monoclinic CrLi2O3 in C2/m, double counting: following, kelvin: 600
functional: PBEsol+DMFT at 600 K
magnetic-ion PDOS normalized to the total DOS at the poorer DMFT gap edge (0 when the gap is absent or determined by a wide band): 0.0 %

cubic Ru3ReNb2Ge2 in Pn-3m
functional: r2SCAN
maximum local magnetic moment: 0.24 Bohr magnetons
μ_0M_s: 0.07 T
abs(P(E_F)): 82 %
lowest energy among non-FM spin configurations, referenced to FM: 0.0 meV per magnetic atom

rhombohedral NiCo in R-3m
functional: r2SCAN, from the Fermi surface
average plasma frequency: 7.53 eV

tetragonal CoSe in I4/m
functional: PBEsol
average volume per atom: 15.4 Å³/atom
experiment: CoSe (P63/mmc): volume 15.12 Å³/atom (diffraction)

DyPd2Ga in Fm-3m
functional: PBE
remark: 4f levels left out
calculated band gap E_g: 0.00 eV

monoclinic CrP4 in C2/c
functional: r2SCAN+rVV10
maximum local magnetic moment: 1.42 Bohr magnetons
μ_0M_s: 0.00 T
lowest energy among non-FM spin configurations, referenced to FM: -22 meV per magnetic atom

orthorhombic perovskite OsCaO3
functional: r2SCAN
density ρ: 8.05 g cm⁻³
formation energy with respect to competing phases: 83 meV atom⁻¹
atomisation energy per atom: 5.71 eV per atom
density of states at the Fermi level: 0.30 per eV per atom

monoclinic NaHS in P2_1/m
functional: G0W0 from r2SCAN
calculated direct–fundamental quasiparticle gap difference (G₀W₀, electron–hole interaction neglected): 0.00 eV

orthorhombic SnZnN2 in Pmc2_1
functional: r2SCAN
enthalpy of formation: -0.08 eV per atom

monoclinic AgRbPO4 in P2/c
functional: r2SCAN
density ρ: 3.93 g cm⁻³
atomisation energy per atom: 4.41 eV per atom

orthorhombic FeNaF4 in P2_12_12
functional: r2SCAN+U
density ρ: 3.42 g cm⁻³
formation energy with respect to competing phases: 28 meV atom⁻¹
experiment: FeNaF4 (NaNbO2F2 type, P21/c): density 3.28 g/cm³ (single crystal, measured density)

tetragonal CuCa2O2Br2 in I4/mmm
functional: r2SCAN linear response, mean field
mean-field T_N from linear-response exchange constants: 461 K

RhSb3 in Im-3
functional: r2SCAN+rVV10
bulk modulus K: 102 GPa
experiment: bulk modulus 95 GPa (skutterudite)

LiCa2C3H in P4/mbm
functional: PBE
enthalpy of formation: -0.26 eV per atom

cubic Pt2ScLu in Fm-3m
functional: r2SCAN
enthalpy of formation: -1.31 eV per atom

rhombohedral PtIr2Mg5 in R-3m
functional: r2SCAN
density ρ: 9.16 g cm⁻³
formation energy with respect to competing phases: 52 meV atom⁻¹
atomisation energy per atom: 4.02 eV per atom
density of states at the Fermi level: 0.28 per eV per atom

monoclinic OsK2Br6 in P2_1/c
functional: r2SCAN+rVV10
average volume per atom: 29.6 Å³/atom
experiment: OsK2Br6 (Fm-3m): volume 30.35 Å³/atom (diffraction)

monoclinic TcTiBaRaO6 in Cm
functional: r2SCAN+rVV10
enthalpy of formation: -2.93 eV per atom

monoclinic B2O3 in Cc
functional: r2SCAN
enthalpy of formation: -2.52 eV per atom
experiment: B2O3 (phase not stated): formation enthalpy -1273.5 kJ/mol, or -2.6398 eV/atom (298.15 K)

O3-type CrNaS2
functional: HSE06
calculated band gap E_g: 2.35 eV

vacancy-ordered double perovskite TiCs2Br6
functional: r2SCAN+rVV10
enthalpy of formation: -1.77 eV per atom
experiment: formation enthalpy -1553 kJ/mol, or -1.788 eV/atom

zinc-blende CoO
functional: r2SCAN+U+rVV10
average volume per atom: 11.7 Å³/atom
experiment: CoO (Fm-3m): volume 9.65 Å³/atom (diffraction)

orthorhombic Bi3Ca2BaCs3 in Pmmn
functional: HSE06
calculated E_g (direct): 1.47 eV

GaTeCl in Pnnm
functional: HSE06
calculated E_g (direct): 3.16 eV

cubic YKCs2Br6 in Fm-3m
functional: r2SCAN with spin-orbit coupling
VB-edge spin splitting Δ_v from r2SCAN: 0.000 meV
valence-band-edge Rashba constant calculated with r²SCAN: 0.00 eV Å
conduction-band-edge spin splitting calculated with r²SCAN: 0.000 meV
α_R (CBM, r2SCAN): 0.00 eV Å
ΔE_valley (VBM, r2SCAN): 0.000 meV

tetragonal CrW3Si8 in P4/mmm
functional: r2SCAN
net spin moment: 0.00 μB/atom

tetragonal ordered Mg0.5Zn0.5GeP2 in I-4
functional: HSEsol
enthalpy of formation: -0.30 eV per atom

trigonal Y2CI2 in P-3m1
functional: r2SCAN+D4
net spin moment: 0.00 μB/atom

BaMnVF6 in R3
functional: PBE
density ρ: 4.11 g cm⁻³
formation energy with respect to competing phases: 123 meV atom⁻¹
atomisation energy per atom: 4.88 eV per atom

trigonal CuLi2BN2 in P-3m1
functional: r2SCAN
density ρ: 2.76 g cm⁻³
atomisation energy per atom: 4.42 eV per atom

triclinic CrSr2N3 in P-1
functional: r2SCAN
density ρ: 4.79 g cm⁻³
formation energy with respect to competing phases: -35 meV atom⁻¹
atomisation energy per atom: 4.67 eV per atom

orthorhombic CuBaO2 in Cmcm
functional: constrained RPA (on PBEsol's bands without spin)
constrained-RPA on-site interaction U for the frontier d manifold: 2.7 eV
U/W (cRPA, frontier d bands): 3.04
interionic electron-transfer cost normalised to the hopping-induced spread of the orbitals: 4.11